PBEsol+D3(BJ) run on GaAl2P3 [Imm2], +1% uniaxial strain along [100] finished: computed smallest direct gap = 1.816 eV
PBEsol run on YScO4 [Cm], +2% biaxial strain in the (010) plane, other dimensions held finished: computed smallest direct gap = 3.420 eV
HSE06 run on rock-salt YN [Fm-3m], -3% uniaxial strain along [001] finished: computed smallest direct gap = 1.403 eV, energy relative to the unstrained cell = 13.88 meV/atom, uniaxial stress, positive in tension = -10.74 GPa [experiment: unstrained YN (Fm-3m): smallest direct gap = 1.45 eV (powder, optical absorption edge)]
HSE06 run on RhAl3S6 [R-3], +0.8% uniaxial strain along [0001] finished: computed smallest direct gap = 2.176 eV
HSE06 run on MgWS4 [P2/c], -4.5% biaxial strain in the (100) plane, other dimensions held finished: computed smallest direct gap = 0.434 eV, energy relative to the unstrained cell = 47.20 meV/atom, mean in-plane stress, positive in tension = -9.111 GPa
r²SCAN run on Ba3P2O2Te6 [P-3m1] (remark: doubtful: the gap is so narrow that the bands may be crossed or inverted) finished: computed smallest direct gap = 0.043 eV
HSE06+D3(BJ) run on GeBiTe3 [R-3] finished: computed smallest direct gap = 0.626 eV, hole mass (harmonic mean over directions) = 0.207 m_e
M08-HX run on BiInSb2S6 [R3m] finished: computed smallest direct gap = 3.208 eV
HSE06 run on BaSb2O6 [P4/mmm], +2% biaxial strain in the (001) plane (remark: doubtful) finished: computed smallest direct gap = 0.902 eV
DD-r2SCANH run on CdHgZn2Se4 [P-42m], +3% shear strain between [110] and [001] finished: computed smallest direct gap = 1.486 eV
HISS run on Cu2MgGeS2Te2 [Fmm2] finished: computed smallest direct gap = 1.487 eV
B1WC run on Ba2MgF6 [I4/mmm], +0.75% biaxial strain in the (001) plane finished: computed smallest direct gap = 8.703 eV
r²SCAN run on CaO2 [C2/c], -4.5% biaxial strain in the (001) plane, other dimensions held finished: computed smallest direct gap = 3.663 eV
r²SCAN run on Be2SeTe [P-4m2] finished: computed smallest direct gap = 2.285 eV
HSE06 run on Ga3AlN4 [P-43m], -0.8% uniaxial strain along [001] finished: computed smallest direct gap = 3.627 eV [experiment: Ga3AlN4 (alloy, P63mc): band gap = 3.95 eV (film, 106 nm, 300 K, spectroscopic ellipsometry)]
HSE06 run on NaAl2S3I [Cm] finished: computed smallest direct gap = 3.471 eV
HSE06 run on ScPtP [F-43m] finished: computed smallest direct gap = 0.697 eV, hole mass (harmonic mean over directions) = 0.150 m_e
r²SCAN run on Sr2LaNbO6 [Fm-3m] finished: computed smallest direct gap = 3.621 eV
mBEEF run on CdPb4S2Se3 [Imm2] finished: computed smallest direct gap = 1.140 eV
HSE06+D3 run on F [C2/m], at 4.5 GPa finished: computed smallest direct gap = 5.609 eV
GW (G₀W₀@HSE06) run on CaCuTeF [P4/nmm] finished: computed smallest direct gap = 2.868 eV
evGW0@r2SCAN run on Pb2Hg4Se3S3 [P1] finished: computed smallest direct gap = 2.136 eV
HISS run on AgInSTe [I212121] finished: computed smallest direct gap = 1.515 eV
HSE06 run on CdHgSTe [Pmm2] finished: computed smallest direct gap = 0.579 eV, hole mass (harmonic mean over directions) = 0.155 m_e, shear modulus (Hill average) = 15.46 GPa, Young's modulus (Hill average) = 41.88 GPa, Poisson's ratio (Hill average) = 0.354, longitudinal speed of sound in a polycrystal = 3.252 km/s